Computed values

gamma-TiCu (space group No. 129) by MACE-MPA-0 (machine-learned potential) → V/N 14.4 A^3/atom; vs experiment: volume = 14.22 Å³/atom (diffraction)
antifluorite K2Se (space group No. 225), pressurized to 2 GPa by DFT-PBEsol → V/N 33.2 A^3/atom; vs experiment: K2Se (Fm-3m) at ambient pressure: volume = 37.69 Å³/atom (diffraction)
NbMo2 (space group No. 139) by PET-MAD-S 1.6 (machine-learned potential) (remark: without LO-TO splitting) → ω_max(Γ) 248 cm-1
RuCu2Al (space group No. 164) by DFT-PBEsol (remark: without LO-TO splitting) → ω_max(Γ) 320 cm-1
HfSnC2 (space group No. 115) by PET-MAD-S 1.6 (machine-learned potential) (remark: without LO-TO splitting) → ω_max(Γ) 660 cm-1
defect chalcopyrite ZnAl2Se4 by PET-OMAD-S (machine-learned potential) → V/N 23.5 A^3/atom; vs experiment: volume = 23.58 Å³/atom (diffraction)
InAl2P2Sb (space group No. 119) by DFT-PBEsol → formation energy per atom -0.25 eV atom⁻¹
B2 CoAl (space group Pm-3m) by DFT (LDA) → bulk elastic modulus 208 GPa; vs experiment: bulk modulus = 162 GPa
HfTiC (space group Cmmm) by r2SCAN+SOC → density of states within about 0.2 eV of the Fermi energy 0.528 states/eV per atom, intraband plasma frequency ω_p (isotropic average) 3.869 eV, (ρλ)_avg over directions 13.31 10⁻¹⁶ Ω m²
rock-salt CaSe (space group No. 225), ε_[001] = +2%, uniaxial by MACE-MPA-0+D3(BJ) (machine-learned potential) → strain energy 3.423 meV per atom, uniaxial stress (tension positive) 2.061 GPa
WMoC (space group P3m1) by DFT-r2SCAN (remark: without LO-TO splitting) → ω_max(Γ) 613 cm-1
ceria (CeO2) (space group Fm-3m), +2% uniaxial strain along [111] by DFT-PBEsol → V/N 13.2 A^3/atom; vs experiment: unstrained CeO2 (Fm-3m): volume = 13.19 Å³/atom (295 K, diffraction)
ZnO (space group F-43m), +1.2% uniaxial strain along [110] by DFT-r2SCAN → electron band mass 0.18 mₑ; vs experiment: unstrained ZnO (phase not stated): electron mass = 0.24 m_e (single crystal, bare mass, magnetic field perpendicular to c, cyclotron resonance)
B3N2P (space group No. 119) by optB88-vdW → electron band mass 0.43 mₑ
TiAgAl2 (space group No. 123) by DFT-PBE → formation energy per atom -0.26 eV atom⁻¹
Sc2GaN3 (space group I4/mmm), on the lattice of Sc2AlN3 by DFT-PBEsol → computed lowest direct bandgap 0.314 eV